First-principles data

| crystal | space group | system | method | remark | result | experimental value |
|---|---|---|---|---|---|---|
| Cs₄AsP₅ | Cm | - | GGA-PBEsol | - | cell volume per atom 35.4 Å³/atom | - |
| AgInTe₂ | I4̄2d | Se(Te) defect, 1 in 16 | HSE | - | theoretical widest band gap in the vicinity of the Fermi level 0.970 eV; theoretical HOMO-LUMO gap 0.970 eV | undoped AgInTe2 (I-42d): band gap 0.95 eV (300 K, thermal gap) |
| ScTaCo₂Bi₂ (100) | Pmn2₁ | 8.6 Å film | HISS+SOC | - | EA 3.70 eV | - |
| Rb2SrSn2Se4 | C2/m | (010) surface, 6.3 Å film | HISS | - | theoretical band-gap energy 2.49 eV | - |
| PtTe (101) | P4₂/mmc | 6.8 Å film | HISS | - | vacuum work function 5.39 eV | - |
| W₂CoPt (100) | I4/mmm | 3.8 Å film | GGA-PBEsol | - | vacuum work function 4.72 eV | - |
| Bi₃S₄ | R3̄m | I(S) defect (3-fold site), 1 in 16 | HISS | - | N(E) within ~0.4 eV of EF 0.319 states/eV per atom | - |
| HfZrTi2N4 | R-3m | (11-20) surface, 6.2 Å film | HSE | - | vacuum work function 2.87 eV | - |
| PtB (100) | I4/mmm | 3.8 Å film | HSE | - | theoretical band-gap energy 0.00 eV | - |
| NaLi₃B₄C₄ | P6̄m2 | - | HSEsol | - | N(E) within ~0.4 eV of EF 0.021 states/eV per atom; G_Hill 117.3 GPa; aggregate Young's modulus Y (VRH) 282.0 GPa; elastic modulus C11 630.5 GPa; elastic modulus C12 95.63 GPa; elastic modulus C13 -5.22 GPa | - |
| In2Ga2P3As | Fmm2 | - | r²SCAN | - | length of lattice vector a 8.065 Å; unit-cell edge length b 8.095 Å; c-axis lattice parameter 11.53 Å | - |
| InGaAl8As8Sb2 | Pm | - | CAM-B3LYP | - | theoretical band-gap energy 3.84 eV | - |
| A15 V₃Pt | - | Hf(V) defect, 1 in 24 | HSE | - | N(E) within ~0.4 eV of EF 0.755 states/eV per atom | - |
| HfNbO₄ | P4̄2₁m | - | r2SCAN+D3(BJ) | - | N(E) within ~0.4 eV of EF 0.567 states/eV per atom | - |
| GaBSi₄P₂ | I4̄ | - | GGA-PBEsol | - | ΔEf -0.06 eV atom⁻¹ | - |
| WSe2 | P-6m2 | - | DD-PBE0 | - | theoretical widest band gap in the vicinity of the Fermi level 1.490 eV; theoretical HOMO-LUMO gap 1.490 eV | WSe2 (P-6m2): optical gap 1.65 eV (film, 1 layer, A exciton absorption peak) |
| InGa₃PAs₃ | Pmm2 | V(P) (q = 0) defect, 32-atom cell, from the pure elements | HSE | doubtful: it includes the strain energy of another functional's geometry | energy of formation 3.16 eV | - |
| Rb₂TiBr₄I₂ (010) | C2/m | 11.2 Å film | N12-SX | - | EA 4.21 eV | - |
| SnGe₂Si₅ | P4̄2m | Ge(Si) (q = 0) defect (next to 4 Si), 32-atom cell, from the pure elements | HSE | doubtful: it includes the strain energy of another functional's geometry | energy of formation 0.00 eV | - |
| ZnSe | Pmmn | - | HSE | - | cell volume per atom 25.2 Å³/atom | ZnSe (F-43m): volume 22.55 Å³/atom (diffraction) |
| Fe₇Ga | I4/mmm | V(Fe) (q = 0) defect (site 3 of 3), 32-atom cell | GGA-PBEsol | - | N(E) within ~0.4 eV of EF 0.979 states/eV per atom; spin polarization near EF 2.31 %; net spin magnetization integrated over the cell 58.37 μB; maximum local spin moment 2.354 μB | - |
| V₂Ru | - | (0001) slab, about 13 Å thick ({111} on the underlying cubic axes) | r²SCAN | - | vacuum work function 3.96 eV | - |
| Fe₅Pt₂PdNi₂ | P4/mmm | Co(Pt) defect, 12.5% Co | r²SCAN | - | N(E) within ~0.4 eV of EF 0.696 states/eV per atom; spin polarization near EF -59.88 %; net spin magnetization integrated over the cell 72.42 μB; maximum local spin moment 3.186 μB | - |
| BrCl | Cmcm | Hᵢ (q = 0) defect, 32-atom cell | r2SCANh | - | theoretical widest band gap in the vicinity of the Fermi level 1.184 eV; theoretical HOMO-LUMO gap 0.739 eV; net spin magnetization integrated over the cell 1 μB; maximum local spin moment 0.240 μB | - |
| CaPt2B2C | I4/mmm | - | DFT-LDA | - | N(E) within ~0.4 eV of EF 0.172 states/eV per atom | - |
| CoNi₂Zn | R3̄m | - | r²SCAN | doubtful | cell volume per atom 11.1 Å³/atom | - |
| Rh₃Co | P6₃/mmc | V(Co) (q = 0) defect, 24-atom cell, Co-rich | HSE | doubtful: it includes the strain energy of another functional's geometry | energy of formation 1.46 eV | - |
| TiCoNiGa | F4̄3m | - | r²SCAN | - | N(E) within ~0.4 eV of EF 0.313 states/eV per atom; spin polarization near EF 34.45 %; maximum local spin moment 1.433 μB | - |
| cubic perovskite BaMoO₃ | Pm3̄m | Se(Mo) defect, 1 in 8 | r2SCAN+D3(BJ) | - | N(E) within ~0.4 eV of EF 0.359 states/eV per atom | - |
| Cu₂FeAlO₄ (112̄0) | P3̄m1 | 4.2 Å film | HSE | doubtful: it includes the strain energy of another functional's geometry | surface energy per unit area 1.19 J m-2 | - |
| Sc5Ir4Pd | P4/mmm | - | DFT-LDA | doubtful | N(E) within ~0.2 eV of EF 0.283 states/eV per atom | - |
| Cu8Al | I4/mmm | - | r²SCAN | - | cell volume per atom 11.7 Å³/atom | - |